Calculated properties

With DFT (LDA), we obtain for cubic lithium iodide a V/N of 24.5 Å^3/atom. In experiments on LiI (Fm-3m), the volume is 27.00 Å³/atom (diffraction).

With AM05, we obtain for C15 GdRh<sub>2</sub> a V/N of 17.3 Å^3/atom.